RbCuZrS3 (Cmcm) was studied in r²SCAN0, where its theoretical least direct gap equals 2.41 eV. When RbCuZrS3 (Cmcm) is measured, the band gap is 1.44 eV (diffuse reflectance).
Within DFT-PBE, Co2Si (Pnma) is found to have a formation energy of -0.4 eV/atom. Experimentally, it has a formation enthalpy of -27.6 kcal/mol (298 K, listed as formation energy).
Within B3LYP, Hg3Se2Br2 (C2/m) (remark: it relaxed far from the starting structure) is found to have a theoretical band gap of 2.7 eV. Measurements on it find a band gap of 2.22 eV (direct).
Within DFT-PBE, orthorhombic germanium selenide is found to have an electronic permittivity of 14.3.
Within PBE+D3, Sr2Bi2O5 (Pnma) is found to have a theoretical least direct gap of 2.31 eV.
B1 barium selenide was studied in revPBE, where its TO phonon at Γ equals 93.1 cm⁻¹. In the lab, BaSe (Fm-3m) shows a zone-centre TO phonon of 100 cm⁻¹.
Within r²SCAN+D4, boron nitride (F-43m) is found to have a TO phonon at Γ of 1051 cm⁻¹. In experiments on BN (F-43m), the zone-centre TO phonon is 1054.7 cm⁻¹ (cubic, zero-pressure intercept of linear pressure fit, Raman spectroscopy).
Within DFT-HSE06, Mg7Si4O14(OH)2 (C2) (remark: in the model cell's axes, which needn't be the real crystal's) is found to have an elastic constant C11 of 259 GPa, an elastic constant C12 of 65.5 GPa, an elastic constant C13 of 87.0 GPa, an elastic constant C33 of 285 GPa, an elastic constant C44 of 89.5 GPa and an elastic constant C66 of 85.0 GPa.
Within PBE+D3, β-gallium(II) sulfide (P6_3/mmc) is found to have an elastic constant C33 of 38.9 GPa, an elastic constant C44 of 9.5 GPa and an elastic constant C66 of 41.4 GPa. When it is measured, the C33 is 36.4 GPa (β, neutron scattering), the C44 is 12 GPa (single crystal) and the C66 is 44.3 GPa (Brillouin scattering by Polian et al.).
Within r²SCAN+rVV10, palladium hydride (Fm-3m) is found to have a volume of 9 Å³/atom. Measurements on it find a volume of 8.12 Å³/atom (diffraction).
Sr2SnS3F2 (Pnma) was studied in B3LYP, where its theoretical band gap equals 3.5 eV. Measurements on Sr2SnS3F2 (orthorhombic) find a band gap of 3.06 eV.
sodium indium telluride (NaInTe2) (I4/mcm) was studied in DFT-r2SCAN, where its lattice constant a equals 8.386 Å. Experimentally, NaInTe2 (I4/mcm) has a = 8.33 Å.
Within AM05, alpha-alane (aluminum hydride) is found to have a lattice constant a of 4.378 Å and a lattice constant c of 11.812 Å. When it is measured, a = 4.449, c = 11.804 Å (α).
Within PBE0, hydrogen trititanate (C2/m) is found to have a lattice constant a of 16.282 Å, a lattice constant b of 3.727 Å, a lattice constant c of 9.406 Å and a cell angle β of 99.66 degrees.
Within DFT-HSE06, thallium tetrathiophosphate (Pnma) is found to have a theoretical band gap of 3.1 eV. Experimentally, it has a band gap of 2.0 eV (from S K emission and absorption edges, error 0.2 eV, X-ray emission and absorption).
monoclinic samarium oxide was studied in rVV10, where its formation energy equals -3.6 eV/atom. As measured, it has a formation enthalpy of -437.9 kcal/mol, or -3.798 eV/atom (monoclinic, 298 K).
rhodium silicide (P2_1/c) was studied in PBE0, where its theoretical least direct gap equals 1.43 eV.
Within HSEsol, A15 Nb3Al (Pm-3n) is found to have a magnetic moment of 0.0 μB/atom.
sulvanite Cu3VS4 (P-43m) was studied in r²SCANh, where its theoretical band gap equals 1.9 eV. When it is measured, the band gap is 1.3 eV (infrared absorption edge).
α-manganese molybdate was studied in revPBE+D3 (remark: D3 may have made this false), where its volume equals 14 Å³/atom. In experiments on it, the volume is 14.23 Å³/atom (diffraction).
calcite-type magnesium carbonate was studied in DFT-PBE, where its lattice constant a equals 4.687 Å and its lattice constant c equals 15.228 Å. When it is measured, a = 4.633, c = 15.016 Å (magnesite, synthetic).
Within rVV10, D03 Fe3Ga (Fm-3m) is found to have a magnetic moment of 1.5 μB/atom.
B2 YAu (Pm-3m) was studied in HSE06+D3, where its formation energy equals -0.9 eV/atom.
cubic strontium chloride was studied in BEEF-vdW, where its formation energy equals -2.7 eV/atom. Experimentally, SrCl2 (Fm-3m) has a formation enthalpy of -828.9 kJ/mol (cubic, 298 K).